Computed values

Crystal & Symmetry & Theory & Bulk modulus K [GPa] & measured \\
\hline
C$_{7}$H$_{15}$ClN$_{2}$O$_{4}$ & P1, no. 1 & r2SCAN+rVV10 & 17 & - \\
CrRuAs$_{2}$ & Pmn2$_{1}$, no. 31 & DFT (r2SCAN) & 140 & - \\
YScC & C2/m, no. 12 & r2SCAN+rVV10 & 73 & - \\
Y4MgAg2Au & R-3m & DFT (r2SCAN) & 67 & - \\
K$_{2}$Zn(SO$_{4}$)$_{2}$·6H$_{2}$O & P2$_{1}$/c, no. 14 & DFT (r2SCAN) & 28 & - \\
V$_{15}$Au & Pmmm, no. 47 & DFT (r2SCAN) & 194 & - \\
NaBaP$_{3}$O$_{6}$N$_{3}$H$_{3}$ & C2/m, no. 12 & DFT (r2SCAN) & 50 & - \\
Nb(S$_{2}$)(P$_{2}$S$_{6}$) & Cmce, no. 64 & r2SCAN+rVV10 & 15 & - \\
calcium chromite (CaCr$_{2}$O$_{4}$) & Pmmn, no. 59 & r2SCAN+U & 142 & CaCr2O4 (Pnma): bulk modulus = 183 GPa (295 K, synchrotron X-ray diffraction to 16.2 GPa) \\
SrPt$_{3}$Ga$_{2}$ & P6/mmm, no. 191 & DFT (r2SCAN) & 141 & - \\
Sr2ErMoO6 & P21/c & r2SCAN+U & 149 & - \\
Bi$_{2}$MnS$_{4}$ & Fd-3m, no. 227 & r2SCAN+rVV10 & 64 & - \\
Ru$_{5}$Sn$_{7}$ & I4mm, no. 107 & DFT (r2SCAN) & 143 & - \\
pyrochlore Lu$_{2}$Mn$_{2}$O$_{7}$ & - & r2SCAN+U & 216 & - \\
aubertite (CuAl(SO$_{4}$)$_{2}$Cl·14H$_{2}$O) & - & r2SCAN+rVV10 & 33 & - \\
BaCdS$_{2}$ & Pnma, no. 62 & r2SCAN+rVV10 & 47 & - \\
Sr$_{2}$LaZn & P4mm, no. 99 & DFT (r2SCAN) & 21 & - \\
YRe2 & P63/mmc & DFT (r2SCAN) & 214 & - \\
Ti$_{6}$GeSb$_{2}$ & P-62m, no. 189 & DFT (r2SCAN) & 127 & - \\
Y$_{3}$Pd$_{2}$Si$_{4}$ & C2/m, no. 12 & DFT (r2SCAN) & 108 & - \\
BaNiAs & P2$_{1}$3, no. 198 & DFT (r2SCAN) & 67 & - \\
ScCo4P2 & P42/mnm & DFT (r2SCAN) & 190 & - \\
La2PdPt3P4 & P-4m2 & DFT (r2SCAN) & 148 & - \\
Dy4B4O11F2 & C2/c & DFT (r2SCAN) & 161 & - \\
Sr$_{5}$Mn$_{5}$O$_{13}$ & P4/m, no. 83 & r2SCAN+U & 134 & - \\
ZnGa3As4 & I-42m & DFT (r2SCAN) & 70 & - \\
C18H16CdN14O2 & P-1 & r2SCAN+rVV10 & 28 & - \\
Y$_{4}$ScP$_{5}$ & I4/m, no. 87 & DFT (r2SCAN) & 91 & - \\
Ba$_{2}$Sr$_{3}$Au$_{2}$ & C2/m, no. 12 & DFT (r2SCAN) & 17 & - \\
LaAg$_{5}$Al$_{2}$ & Immm, no. 71 & DFT (r2SCAN) & 82 & - \\
Y$_{5}$AuSn$_{3}$ & P6$_{3}$/mcm, no. 193 & DFT (r2SCAN) & 68 & - \\
Pb$_{4}$Zn$_{2}$Si$_{3}$O$_{11}$(SO$_{4}$) & P2$_{1}$, no. 4 & DFT (r2SCAN) & 54 & - \\